First-principles data

Q: What does PET-MAD-S 1.6 (machine-learned potential) give for Fr2AsOF5 (I4mm) (at 4.5 GPa)?
A: The V/N is 18.4 A^3/atom.

Q: What does r2SCAN+D3(BJ) give for MnFeSe2 (No. 115) (+3% strain applied along the [001] axis)?
A: The near-Fermi-level density of states (DOS, window half-width ≈ 0.2 eV) is 0.475 states/eV per atom, the Fermi velocity averaged over the Fermi surface is 3.533 10⁵ m/s, the spin polarisation of the electronic states near the Fermi level is -0.44 %, the highest spin moment of any atom is 2.777 μ_B, the strain-induced change in total energy is 1.983 meV/atom and the σ (uniaxial, tension positive) is 1.129 GPa.

Task: estimate the PBEsol result for HfTiAg (No. 123).
Answer: V/N 18.2 A^3/atom

Q: What does HSE06 give for Mg2GeO4 (Fd-3m) (at 5 GPa)?
A: The calculated Eg^dir is 5.502 eV and the harmonic average of the effective mass of holes over crystal directions is 0.928 m₀.
Experiment gives Mg2GeO4 (spinel, Fd-3m) an optical gap of 5.1 eV (film, spectroscopic ellipsometry).

Q: What does r²SCAN give for Na2CuF4 (No. 14) (-1.2% (010) biaxial strain)?
A: The maximum first-shell bond length around fluorine is 1.928 angstrom.

Q: What does r²SCAN give for W6PtRh (No. 123)?
A: The V/N is 15.5 A^3/atom.

Q: What does r2SCAN+D3(BJ) give for SeO2 (Fm-3m)?
A: The V/N is 10.6 A^3/atom.
As measured, SeO2 (P42/mbc) has a volume of 14.75 Å³/atom (286 K, diffraction).

Q: What does WC give for SrMnF6 (P312)?
A: The net magnetization is 0.38 Bohr magnetons per atom.

Task: estimate the TASK result for Al4GaNP4 (Imm2) (-1% uniaxial strain along [001]) (remark: doubtful: the differences between the cells may be largely numerical noise or rounding).
Answer: conduction-band effective mass 0.30 m₀

Task: estimate the rev-vdW-DF2 result for Li2GeI4 (No. 139).
Answer: conduction-band effective mass 0.15 m₀

Q: What does r²SCAN give for Cr2Ru5Rh5 (No. 115)?
A: The ρ_calc is 11.69 g/cm3, the average nearest-neighbour interatomic distance is 2.615 angstrom, the a is 3.780 angstrom and the unit-cell parameter c is 11.17 angstrom.

Task: estimate the HSE06+D3(BJ) result for TlGeS3 (No. 162).
Answer: formation energy per atom -0.32 eV/atom

Task: estimate the HSE06 result for CsVCl6 (No. 216).
Answer: calculated Eg^dir 2.165 eV and ΔE (vs. R-3m phase) -11.04 meV/atom

Task: estimate the TPSS result for ordered Ge0.8Si0.2C (No. 160).
Answer: near-Fermi-level density of states (DOS, window half-width ≈ 0.2 eV) 0.156 states/eV per atom

Task: estimate the PBEsol+U result for CuV2O6 (No. 2).
Answer: highest spin moment of any atom 0.748 μ_B
Experiment gives CuV2O6 (P-1) an ordered moment of 0.7 μB (triclinic, for Cu, 0 K, powder neutron diffraction with NMR extrapolation).

Task: estimate the mTASK result for Ga2S3 (No. 109).
Answer: conduction-band effective mass 0.66 m₀

Task: estimate the PBEsol result for Hf6AlGaN2 (Amm2) (+0.8% uniaxial strain along [001]).
Answer: near-Fermi-level density of states (DOS, window half-width ≈ 0.2 eV) 0.471 states/eV per atom, strain-induced change in total energy 0.542 meV/atom and σ (uniaxial, tension positive) 1.387 GPa

Task: estimate the HSE06 result for ScCr2AlO6 (No. 146) (+1.6% strain applied along the [0001] axis).
Answer: highest spin moment of any atom 2.619 μ_B

Task: estimate the HSE06 result for Y3PbC (No. 221).
Answer: near-Fermi-level density of states (DOS, window half-width ≈ 0.2 eV) 0.380 states/eV per atom

Task: estimate the PBEsol result for Cd2ZnC10N4O8H14Cl4 (No. 2).
Answer: polycrystalline shear modulus in the Voigt-Reuss-Hill approximation 8.25 GPa, modulus of elasticity (Hill average) 21.82 GPa, ν (Hill average) 0.322, longitudinal wave speed cL in a polycrystal 3.637 km/s and transverse wave speed cT in a polycrystalline solid 1.864 km/s

Q: What does r2SCAN+D3(BJ) give for Nb2Re2S5Te3 (No. 156) (+2% (0001) biaxial strain, out-of-plane dimension fixed)?
A: The near-Fermi-level density of states (DOS, window half-width ≈ 0.4 eV) is 0.729 states/eV per atom, the strain-induced change in total energy is 6.997 meV/atom and the average of the two in-plane principal stresses (tension taken as positive) is 2.529 GPa.

Task: estimate the PBEsol+DMFT result for Ta5Mn4Fe (No. 123).
Answer: max. long-lived d moment (PM state) 0.656 μ_B, maximum instantaneous local moment of a d shell 1.796 μ_B and quasiparticle mass enhancement 1.565

Task: estimate the GW (G₀W₀@r2SCAN) result for In6AlAs7 (R3m).
Answer: calculated Eg^dir 0.598 eV

Q: What does optB88-vdW give for NiPd5In4 (C2/m) (on the lattice of NiAu5In4) (remark: doubtful)?
A: The near-Fermi-level density of states (DOS, window half-width ≈ 0.2 eV) is 0.446 states/eV per atom.